DFT results

AlBP2 (P-4m2), +1% uniaxial strain along [100]; PBE+D3; calculated smallest direct gap: 0.658 eV
2H-LiNbS2 (P6_3/mmc), pressurized to 3 GPa; GW (G0W0@PBE); calculated smallest direct gap: 2.056 eV
boron nitride (F-43m), pressurized to 8 GPa; B3PW91; calculated smallest direct gap: 10.95 eV; vs experiment: BN (hexagonal (layered), P63/mmc): smallest direct gap 6.42 eV (film, 300 K, photocurrent excitation spectroscopy)
wurtzite ZnSe (P63mc); HSE06@PBE; calculated smallest direct gap: 2.402 eV; vs experiment: band gap 2.8 eV (wurtzite, 0 K, direct)
CdS2Zn (P3m1); rSCAN; calculated smallest direct gap: 1.854 eV
HT-lithium cobalt oxide; DFT-HSE06; calculated smallest direct gap: 4.168 eV
cubic potassium tantalate; DFT-PBEsol; calculated smallest direct gap: 2.706 eV; vs experiment: smallest direct gap 4.15 eV (295 K, spectroscopic ellipsometry)
rhombohedral germanium telluride, (0001) biaxial strain, ε = +1.6%; HSE06@PBE; calculated smallest direct gap: 1.031 eV
BaMg2Sb2 (P-3m1); HSE06@PBE; calculated smallest direct gap: 2.162 eV
wurtzite SiGe (P63mc), -2.4% biaxial strain in the (0001) plane, other dimensions held; HSE06@PBE; calculated smallest direct gap: 1.491 eV
antifluorite sodium telluride, +1.6% [110] uniaxial strain, lateral dimensions fixed; HSE06@PBE; calculated smallest direct gap: 2.773 eV
rock-salt barium telluride (Fm-3m), +1.5% [001] uniaxial strain; PBE0@PBE; calculated smallest direct gap: 3.288 eV
scandium chloride (Pm-3m); DFT-r2SCAN; calculated smallest direct gap: 3.680 eV
Ga2InP3 (I-4m2), lattice parameters set to InGa2As3 values; DFT-PBE; calculated smallest direct gap: 0.173 eV
C2CaO6Zn (R-3); DFT-PBE; calculated smallest direct gap: 4.889 eV
fluorite-type mercuric fluoride; DFT-PBEsol; calculated smallest direct gap: 0.765 eV
AlBN2 (P3m1), -0.75% uniaxial strain along [1-100]; HSE06@PBE; calculated smallest direct gap: 6.558 eV
β-cristobalite SiO2 (I-42d), -1.5% biaxial strain in the (001) plane; HSE06@PBE; calculated smallest direct gap: 7.809 eV; vs experiment: unstrained SiO2 (P42/mnm): optical gap 8.75 eV (single crystal, 290 K, optical absorption threshold)
frankdicksonite (barium fluoride), pressurized to 4 GPa; GW (G0W0@PBEsol); calculated smallest direct gap: 10.16 eV; vs experiment: BaF2 (fluorite, Fm-3m) at ambient pressure: smallest direct gap 11.0 eV (single crystal, Γ15-Γ1 interband transition, above exciton peak, reflection spectra)
6H-SiC (P63mc); GW (G0W0@PBE); calculated smallest direct gap: 4.096 eV; vs experiment: SiC (cubic, F-43m): smallest direct gap 6.0 eV (300 K)
Al2PSb (P3m1), pressurized to 2 GPa; HSE06@PBE; calculated smallest direct gap: 0.961 eV
B1 strontium sulfide, pressurized to 2 GPa; DFT-PBE; calculated smallest direct gap: 2.910 eV; vs experiment: SrS (NaCl type, Fm-3m) at ambient pressure: smallest direct gap 4.83 eV (single crystal, 2 K, direct gap at X point)
calcite-type AlBO3 (R-3c); PBE0; calculated smallest direct gap: 8.777 eV
magnesium oxide, +4.5% shear, axes [001] and [110]; HSE06@PBE; calculated smallest direct gap: 6.284 eV; vs experiment: unstrained MgO (rocksalt, Fm-3m): band gap 7.77 eV (300 K)
delafossite copper indium oxide (R-3m), pressurized to 1.5 GPa; DFT-r2SCAN; calculated smallest direct gap: 1.276 eV
In2AlN3 (I-4m2); GW (G0W0@PBE); calculated smallest direct gap: 1.119 eV
Al2AsSb (P-4m2), (001) biaxial strain, ε = +2%; DFT-PBEsol; calculated smallest direct gap: 0.560 eV
rock-salt barium selenide (Fm-3m); PBE+SOC; calculated smallest direct gap: 1.960 eV; vs experiment: smallest direct gap 3.66 eV (NaCl structure, 2 K, at X)
CsTe2Y (R-3m); DFT-PBEsol; calculated smallest direct gap: 1.850 eV
C2SiTi (P3m1), +2% [0001] uniaxial strain, lateral dimensions fixed; DFT (LDA); calculated smallest direct gap: 0.996 eV
rock-salt SrSe (Fm-3m), +0.75% uniaxial strain along [001]; MS2; calculated smallest direct gap: 3.198 eV; vs experiment: unstrained SrSe (NaCl type, Fm-3m): smallest direct gap 4.47 eV (single crystal, 2 K, direct gap at X point)
MgSSeZn (P3m1); PBE0@PBE; calculated smallest direct gap: 3.475 eV